Simulation summary

crystal & symmetry & case & method & remark & result & observed \\
\hline
W$_2$Co$_3$PtNi$_2$ intermetallic & Pmm2 & +1.5% uniaxial strain along [001] & PET-OMat-S (machine-learned potential) & - & cell volume per atom 13 Å³/atom & - \\
Mn4N & Pm-3m & -1.6% uniaxial strain along [111] & PBEsol & doubtful & cell volume per atom 10 Å³/atom & unstrained Mn4N (Pm-3m): volume 11.57 Å³/atom (diffraction) \\
Ti$_4$MoGeSi$_2$ & Cmmm & - & HISS & doubtful: it includes the strain energy of another functional's geometry & total-energy difference E − E(ordered Imm2) -80.47 meV per atom & - \\
ReNi$_7$ intermetallic & P$\bar{6}$m2 & - & r2SCAN & - & cell volume per atom 11 Å³/atom & - \\
BeZnSi$_2$As$_4$ & P1 & - & MACE-MPA-0 (machine-learned potential) & - & Hill-averaged shear modulus G$_H$ 37.10 GPa; E$_{VRH}$ 95.51 GPa; frequency of the highest optical mode at Γ in the computed cell 477.2 cm⁻¹; total-energy difference E − E(ordered I$\bar{4}$) -0.678 meV per atom; ν$_H$ 0.287; polycrystalline longitudinal elastic wave velocity v$_l$ 5.387 km s⁻¹ & - \\
Hf2Mo3N4 & P-3m1 & - & PET-OMat-S (machine-learned potential) & - & lowest zone-centre optic mode frequency (negative when imaginary) -37.96 cm⁻¹ & - \\
AgGaO2 & Pna21 & -1% biaxial strain in the (100) plane & PBEsol & doubtful: the gap is so narrow that the bands may be inverted & conduction-band effective mass 0.26 m0 & - \\
BaAg2CuF8 & I-4 & - & PBEsol & - & cell volume per atom 14 Å³/atom & - \\
Ag$_2$CdSiTe$_4$ & C2 & - & PET-OMat-S (machine-learned potential) & - & total-energy difference E − E(ordered I$\bar{4}$2m) -4.665 meV per atom & - \\
TiAl3-type Pd3In & I4/mmm & +3.6% shear strain between [100] and [001] & r2SCAN & - & near-Fermi-level density of states (DOS, window half-width ≈ 0.2 eV) 0.381 states/eV per atom; ⟨v$_F$⟩ 6.818 10⁵ m/s; total energy per atom referenced to zero strain 5.232 meV per atom; shearing stress 2.888 GPa & - \\
zinc gadolinium oxide (ZnGd$_3$O) & R$\bar{3}$m & - & PBEsol & - & cell volume per atom 21 Å³/atom & - \\
C$_7$H$_{10}$N$_2$O$_2$ & P$\bar{1}$ & - & DD-r²SCANH & - & theoretical direct gap E$_g$,dir 8.233 eV & - \\
TiSiC$_2$ & P6$_3$mc & +2.4% shear strain between [0001] and [11-20] & PBEsol & - & total energy per atom referenced to zero strain 1.109 meV per atom; shearing stress 1.276 GPa & - \\
Mo2MnS2Se4 & P3m1 & - & rVV10 & not the ground state & E$_{form}$ -0.6 eV atom⁻¹ & - \\
Hf3Zr3Ge2Si & P-62m & - & PBEsol & - & near-Fermi-level density of states (DOS, window half-width ≈ 0.2 eV) 0.581 states/eV per atom & - \\
Cu$_2$In$_2$Te$_3$S & C2 & +2.4% uniaxial strain along [001], other dimensions held & PET-OMat-S (machine-learned potential) & - & total energy per atom referenced to zero strain 3.141 meV per atom; tension-positive uniaxial stress 1.465 GPa & - \\
zirconium aluminum nitride (Zr$_3$AlN) & Cmcm & +1.5% uniaxial strain along [001] & r²SCAN+D3(BJ) & - & near-Fermi-level density of states (DOS, window half-width ≈ 0.2 eV) 0.519 states/eV per atom; total energy per atom referenced to zero strain 2.628 meV per atom; tension-positive uniaxial stress 3.249 GPa & - \\
Li$_2$MgSiS$_2$Te$_2$ & C2 & - & r2SCAN & - & Hill-averaged shear modulus G$_H$ 16.22 GPa; E$_{VRH}$ 42.43 GPa; ν$_H$ 0.308; polycrystalline longitudinal elastic wave velocity v$_l$ 4.253 km s⁻¹; v$_t$ (polycrystal) 2.240 km s⁻¹ & - \\
SnHgS2 & P3m1 & - & RPA@r²SCAN & - & E$_{form}$ -0.4 eV atom⁻¹ & - \\
BaAu$_3$Cu$_2$ intermetallic & P6/mmm & - & PBEsol & - & E$_{form}$ -0.3 eV atom⁻¹ & - \\
K$_3$LuH$_2$F$_4$ & C2/m & - & PBEsol & - & Debye temperature Θ$_D$ from the average sound velocity 243.4 K & - \\
OsNi$_6$Cu intermetallic & P4/mmm & - & OFR2 & doubtful: it includes the strain energy of another functional's geometry & E$_{form}$ 0.1 eV atom⁻¹ & - \\
Li$_2$BaGeSTeSe$_2$ & Cm & - & MACE-MPA-0 (machine-learned potential) & - & Hill-averaged shear modulus G$_H$ 14.55 GPa; E$_{VRH}$ 37.24 GPa; ν$_H$ 0.279; polycrystalline longitudinal elastic wave velocity v$_l$ 3.392 km s⁻¹; v$_t$ (polycrystal) 1.877 km s⁻¹; Debye temperature Θ$_D$ from the average sound velocity 207.0 K & - \\
K2LiTiCl6 & P-3m1 & - & HSE06 & - & theoretical electronic band gap 2.5 eV & - \\
Ag2HfSeO6 & Fm-3m & - & TASK & - & theoretical electronic band gap 2.3 eV & - \\
Pb6SSeTe4 & Cm & -1% biaxial strain in the (100) plane & HSE06 & - & theoretical direct gap E$_g$,dir 0.940 eV; total energy per atom referenced to zero strain 2.024 meV per atom; mean in-plane stress (negative in compression) -1.016 GPa & - \\
Hf4N2O5 & I4cm & - & PBEsol & - & low-frequency dielectric constant 24 & - \\
Na2TlFeO4 & P2/m & - & r2SCAN & - & largest local spin magnetic moment μ$_{spin}$ 4.098 Bohr magnetons & - \\
vanadium platinum germanide (VPtGe) & P2$_1$/m & - & PBEsol & without LO-TO splitting & highest-frequency Γ mode without LO–TO splitting 315 cm⁻¹ & - \\
Hf$_3$W$_2$C$_2$N$_3$ & R3m & - & HSE06 & doubtful: it includes the strain energy of another functional's geometry & E$_{form}$ -0.8 eV atom⁻¹ & - \\
cubic SrTiO3 & Pm-3m & +2.4% biaxial strain in the (111) plane & mBEEF & - & cell volume per atom 12 Å³/atom & unstrained SrTiO3 (Pm-3m): volume 11.91 Å³/atom (diffraction) \\
YNiCu intermetallic & Pmma & - & SevenNet-0 (machine-learned potential) & doubtful: it relaxed to a cell whose proportions differ from the given one's by over 8% & Hill-averaged shear modulus G$_H$ 16.84 GPa; E$_{VRH}$ 47.38 GPa; ν$_H$ 0.407; polycrystalline longitudinal elastic wave velocity v$_l$ 4.000 km s⁻¹; v$_t$ (polycrystal) 1.585 km s⁻¹; Debye temperature Θ$_D$ from the average sound velocity 206.2 K & - \\